DFT results

compound	symmetry	theory	remark	result	observed
tetragonal TlS	I4/mcm	HSEsol	-	volume 25.5 Å³/atom	volume 25.76 Å³/atom (diffraction)
zircon-type CrYO4	-	MS2	-	energy of formation -2.69 eV/atom	-
w-AlN	-	r²SCAN+D3	without LO-TO splitting	top optical phonon 747 cm-1	AlN (F-43m): highest zone-centre phonon 646 cm⁻¹ (film, infrared spectroscopic ellipsometry)
otavite (CdCO3)	-	HSEsol	-	volume 11.2 Å³/atom	volume 11.39 Å³/atom (diffraction)
Al2ZnO4 spinel	-	MS2	-	isotropic shear modulus 107 GPa; isotropic Young's modulus 276 GPa; isotropic Poisson's ratio 0.284; elastic constant C11 305 GPa; elastic constant C12 168 GPa; elastic constant C13 168 GPa	shear modulus 95.1 GPa (gahnite, Voigt-Reuss-Hill average, Brillouin scattering), Young's modulus 242 GPa (spinel, ceramic, fully dense), C11 295 GPa (spinel, single crystal, 298 K, Brillouin scattering), C12 163 GPa (spinel, single crystal, 298 K, Brillouin scattering)
Ta5Ge3	I4/mcm, #140	revPBE	-	volume 17.0 Å³/atom	-
scheelite-type GdLiF4	-	vdW-DF3-opt2	-	isotropic shear modulus 30.5 GPa; isotropic Young's modulus 81.4 GPa; isotropic Poisson's ratio 0.333; elastic constant C11 113 GPa; elastic constant C12 56.1 GPa; elastic constant C13 62.4 GPa	-
Mn4Nb2O9	P-3c1	PBE+D3	D3 may have made this false	spin moment of Mn 3.94 μB	ordered moment 5 μB (ordered corundum, for Mn)